Calculated properties

tetragonal In5CoY (P4/mmm, #123) / HSE06 / calculated electronic band gap: 0.00 eV
LaNi2P2 (I4/mmm), at 2.5 GPa / LDA / volume: 14.4 Å³/atom [observed: LaNi2P2 (I4/mmm) at ambient pressure: volume = 15.47 Å³/atom (diffraction)]
tetragonal Al4GaP5 (I-4, #82), -0.8% biaxial strain in the (001) plane / PET-OMAD-S+D3(BJ) (machine-learned potential) / volume: 19.7 Å³/atom
MgMnGe (P4/nmm) / r²SCAN / average DOS within approximately ±0.4 eV of the Fermi level: 0.486 states/eV per atom / spin polarisation in the vicinity of the Fermi level: -17.46 % / highest phonon frequency at q = 0 for the cell used in the calculation: 250.3 cm-1 / maximum atom-resolved spin moment: 3.641 μB [observed: ordered moment = 2.9 μB (powder, for Mn, 2 K, neutron diffraction)]
cubic AlAg2Y (Fm-3m, #225) / PET-OMat-S (machine-learned potential) / volume: 20.0 Å³/atom
cubic Cu2O (Pn-3m, #224), +2.25% uniaxial strain along [111] / GLLB-SC / calculated min. direct gap: 1.062 eV [observed: unstrained Cu2O (Pn-3m): band gap = 2.16 eV]
PbGe3O8 (Cmmm) / vdW-DF (remark: doubtful: the gap is so narrow that the bands may be inverted) / electron band mass: 0.14 m0
monoclinic AgMgSeSO6 (Cm, #8) / r²SCAN+D3(BJ) / average DOS within approximately ±0.4 eV of the Fermi level: 0.253 states/eV per atom
orthorhombic Al3Ga2P4As (Imm2, #44), +2.4% biaxial strain in the (010) plane, other dimensions held / PBEsol / calculated min. direct gap: 1.384 eV
tetragonal Bi2CdCaCs2 (P-4m2, #115) / r²SCAN / ρ: 5.553 g/cm³ / average distance from each atom to its closest neighbor: 3.428 Å / lattice parameter along the a axis: 5.219 Å / c: 9.180 Å / mean distance between the bismuth site and the 4 closest atoms: 3.155 Å
tetragonal NiFePt2Ca4N2 (I4/mmm, #139) / MACE-MPA-0 (machine-learned potential) / volume: 17.6 Å³/atom
cubic CuInSb (F-43m, #216) / PBEsol / volume: 21.6 Å³/atom